First-principles data

MACE-MPA-0 (machine-learned potential) predicts that Zn₃STe₂ (space group I4̄m2, no. 119) has a formation energy of -0.55 eV per atom.
optB88-vdW gives Mg₂Sr (space group I4/mmm, no. 139) (remark: doubtful: it includes the strain energy of another functional's geometry) a formation energy of -0.05 eV per atom. In the lab, Mg2Sr (P63/mmc) shows a formation enthalpy of -21.4 kJ/mol.
DFT-PBE gives Cu3Ni3In2Sb2 (space group Pmm2) (remark: doubtful: it includes the strain energy of another functional's geometry) a formation energy of -0.01 eV per atom.
DFT (LDA) gives α-Pb₃SO₆ a formation energy of -1.52 eV per atom. In experiments on it, the formation enthalpy is -1373.1 kJ/mol, or -1.4231 eV/atom (298 K).
DFT-PBEsol gives KFeTe2 (space group C2/c) a formation energy of -0.41 eV per atom.
DFT (r2SCAN) gives SrCaSn2O6 (space group Fm-3m) a formation energy of -2.39 eV per atom.
DFT (r2SCAN) gives NbZrSiN (space group R3m, no. 160) a formation energy of -0.90 eV per atom.
RPBE gives GaScO₃ (space group R3c, no. 161) (remark: doubtful: it includes the strain energy of another functional's geometry) a formation energy of -2.45 eV per atom.
DFT (LDA) predicts that TiHfN₂ (space group Cm, no. 8) (remark: doubtful: it includes the strain energy of another functional's geometry) has a formation energy of -2.10 eV per atom.
DFT-PBE predicts that VW₃S₄Te₄ (space group P3m1, no. 156) (remark: doubtful: it includes the strain energy of another functional's geometry) has a formation energy of -0.41 eV per atom.
PBE+D3(BJ) gives SnZnPAs (space group P3m1, no. 156) (remark: doubtful: it includes the strain energy of another functional's geometry) a formation energy of -0.12 eV per atom.
DFT-PBEsol gives Cd₃SSeTe (space group Cm, no. 8) (Cm site ordering, fraction of unlike pairs = 57%) a formation energy of -0.50 eV per atom.
DFT-PBEsol predicts that MgSn3O4 (space group P4/mmm) (remark: doubtful: it includes the strain energy of another functional's geometry) has a formation energy of -1.38 eV per atom.
DFT-PBE predicts that FeMn₁₂Sr (space group Fm3̄c, no. 226) has a formation energy of 0.23 eV per atom.
DFT-PBE predicts that Al₄PAs₂Sb (space group Pm, no. 6) has a formation energy of -0.40 eV per atom.
DFT (r2SCAN) predicts that Cd₇S₄Se₃ (space group R3m, no. 160) has a formation energy of -0.77 eV per atom.
PBE+U gives double perovskite RuNiY₂O₆ a formation energy of -2.68 eV per atom.
DFT-PBEsol predicts that Sr₂SbNbO₆ (space group I4/m, no. 87) has a formation energy of -2.51 eV per atom.
vdW-DF-cx gives AlYO₃ (space group R3̄c, no. 167) a formation energy of -3.70 eV per atom. Measurements on AlYO3 (perovskite, Pnma) find a formation enthalpy of -1813.4 kJ/mol (298 K).
WC gives CuInO (space group Cmme, no. 67) (remark: doubtful: it includes the strain energy of another functional's geometry) a formation energy of -0.45 eV per atom.
DFT (r2SCAN) gives Ti₃ZrSi₄ (space group Cmc2₁, no. 36) a formation energy of -0.82 eV per atom.
DFT (LDA) predicts that MoWS₄ (space group Pm, no. 6) (remark: doubtful: it includes the strain energy of another functional's geometry) has a formation energy of -1.06 eV per atom.
revTPSS predicts that Ti₂ScKO₆ (space group P4/mmm, no. 123) (remark: doubtful: it includes the strain energy of another functional's geometry) has a formation energy of -2.83 eV per atom.
r2SCAN+rVV10 gives Ga₂NSb (space group P3m1, no. 156) (remark: doubtful: it includes the strain energy of another functional's geometry) a formation energy of -0.13 eV per atom.